Within LDA, ordered In0.5Ga0.5SeI (Cm) ((010) in-plane biaxial strain of +1.5%, no out-of-plane cell relaxation) (remark: without LO-TO splitting) is found to have a highest phonon wavenumber at q = 0 (without LO–TO splitting) of 259 cm⁻¹. Within PBEsol, CaF2 (Fm-3m) is found to have a bulk elastic modulus of 88 GPa. When it is measured, the bulk modulus is 86 GPa (from single-crystal elastic constants). Within PET-MAD-S 1.6 (machine-learned potential), As4SiS8 (F-43m) (at 0.5 GPa) is found to have a cell volume per atom of 22.1 Å³ per atom. Nb5Al3 (Cmmm) was studied in PET-MAD-S 1.6 (machine-learned potential), where its softest optical mode frequency at q = 0 (negative if unstable) equals 138.9 cm⁻¹. Within WC, TiPtAl (P63/mmc) is found to have a density of states N(E) averaged over approximately EF ± 0.2 eV of 0.717 states/eV per atom. ordered HfAuIn0.25Ga0.75 (P-43m) was studied in r2SCAN, where its heat of formation equals -0.55 eV/atom. Within r2SCAN, NaCuC2 (P4/mmm) ((110) in-plane biaxial strain of -1%) is found to have a lattice constant a of 3.714 angstrom, a c lattice constant of 4.864 angstrom, a calculated density of 2.737 g/cm³, an average nearest-neighbor distance ⟨dNN⟩ of 1.743 angstrom, a minimum first-shell distance around C of 1.240 angstrom and a longest C bond length in the first coordination shell of 1.240 angstrom. Experiment gives unstrained NaCuC2 (P4/mmm) a = 3.766 Å (X-ray powder diffraction). SrPdSb (P-6m2) (under uniaxial strain of +3% in the [1-100] direction) was studied in HSE06, where its cell volume per atom equals 27.6 Å³ per atom. Ba2In3Sn (Cm) was studied in AM05, where its density of states N(E) averaged over approximately EF ± 0.2 eV equals 0.452 states/eV per atom. Within HSE06, CaMgAgAuGa (C222_1) is found to have a cell volume per atom of 21.9 Å³ per atom. Nb4ZnGaC2 (P-6m2) was studied in LDA, where its cell volume per atom equals 14.1 Å³ per atom. Within MACE-MPA-0 (machine-learned potential), Cd3N2 (P6_3/mmc) is found to have a heat of formation of 0.51 eV/atom. When Cd3N2 (Sc2O3 type, Ia-3) is measured, the formation enthalpy is 38.6 kcal/mol (298 K). ordered In0.25Ga0.25Al0.5N (P-42m) ((110) in-plane biaxial strain of +2.4%, no out-of-plane cell relaxation) was studied in PBEsol, where its strain energy equals 17.21 meV/atom and its mean in-plane stress σ∥ (positive = tensile) equals 9.441 GPa. Within PBEsol, Be3CdTe4 (Cm) is found to have a calculated VBM–CBM gap of 1.65 eV. V4SiGe3 (R3) was studied in LAK, where its density of states N(E) averaged over approximately EF ± 0.4 eV equals 0.539 states/eV per atom. Within PET-OMat-S (machine-learned potential), MgAg2SnS4 (P-42m) ((001) in-plane biaxial strain of -3%) is found to have a softest optical mode frequency at q = 0 (negative if unstable) of 30.95 cm⁻¹. Within r2SCAN, RhAsSe (P2_13) ((111) in-plane biaxial strain of -0.75%) is found to have a softest optical mode frequency at q = 0 (negative if unstable) of 129.4 cm⁻¹, an average high-frequency dielectric constant of 18.58 and a polarization-averaged long-wavelength refractive index of 4.311. Within HSE06, Cd6SeTe5 (P-4m2) is found to have an electron effective mass of 0.10 m₀. Mo3Ru4Al (Cmmm) was studied in LAK (remark: doubtful: it includes the strain energy of another functional's geometry), where its heat of formation equals -0.19 eV/atom. K6Hg3O (C2/m) (at 2 GPa) was studied in LDA (VWN), where its density of states N(E) averaged over approximately EF ± 0.2 eV equals 0.520 states/eV per atom. Within PBEsol, MnFe2Co (I4/mmm) (remark: doubtful) is found to have a calculated density of 8.890 g/cm³, an average nearest-neighbor distance ⟨dNN⟩ of 2.454 angstrom, a lattice constant a of 3.471 angstrom, a c lattice constant of 6.994 angstrom and a mean distance d_avg of the 12 nearest atoms from the Co site of 2.461 angstrom. Within LDA, SnO (Pmn2_1) ((001) in-plane biaxial strain of -1%) (remark: doubtful: it relaxed to a cell whose proportions differ from the given one's by over 8%) is found to have a calculated smallest valence-to-conduction band gap at the same k-point of 1.745 eV. When unstrained SnO (P4/nmm) is measured, the smallest direct gap is 2.27 eV. Zn3BiI3 (Pm) (on the lattice of Zn3SbI3) was studied in DD-r²SCANH, where its calculated smallest valence-to-conduction band gap at the same k-point equals 1.527 eV. AlAsO4 (Cmcm) was studied in TASK (remark: doubtful), where its hole conductivity effective mass (directional harmonic mean) equals 2.908 m₀.